First-principles data

formula  space group  case  theory  remark  result  experiment
hafnium cobalt silicide HfCoSi  #62  -1.2% equibiaxial strain in (001)  MS-B86bl  -  average DOS within approximately ±0.4 eV of the Fermi level 0.649 states/eV per atom  -
zirconium sulfide Zr₅S₄  #87  under an applied pressure of 10 GPa  DFT (PBEsol)  -  volume 18.1 Å3/atom  -
BSe  #194  -  r2SCAN+rVV10  -  average DOS within approximately ±0.2 eV of the Fermi level 0.174 states/eV per atom; Fermi velocity averaged over the Fermi surface 11.00 10⁵ m/s; polycrystalline shear modulus in the Voigt-Reuss-Hill approximation 89.26 GPa; Young's modulus E in the Hill approximation 210.1 GPa; energy difference ΔE with respect to the R3m phase 1259 meV atom⁻¹; Poisson's ratio (Voigt–Reuss–Hill average) 0.177  -
intermetallic YCoGa₅  #123  +2.25% equibiaxial strain in (001)  DFT (r2SCAN)  -  a 4.278 Å; lattice constant c 6.672 Å; density 6.752 g/cm³; average distance from each atom to its closest neighbor 2.624 Å; shortest Y nearest-neighbour distance 2.983 Å; longest Y bond length in the first coordination shell 3.025 Å  unstrained YCoGa5 (HoCoGa5-type tetragonal, P4/mmm): a = 4.213, c = 6.793 Å (single crystal, 296 K, single-crystal X-ray diffraction)
Bi₂GeSb₂Te₇  #164  -  DFT (LDA)  -  polycrystalline shear modulus in the Voigt-Reuss-Hill approximation 28.81 GPa; Young's modulus E in the Hill approximation 70.78 GPa; c11 89.42 GPa; c12 19.84 GPa; c13 29.84 GPa  -
yttrium tungsten arsenide YWAs₃  #11  -  DFT (LDA)  -  theoretical Eg 0.00 eV  -
magnesium tungsten nitride MgWN₂  #194  -  DFT (PBEsol)  doubtful: two programs disagree under PBEsol  electron effective mass 0.64 m₀  -
Ta6FeP2  P-62m  -  DFT (PBEsol)  -  volume 15.4 Å3/atom  -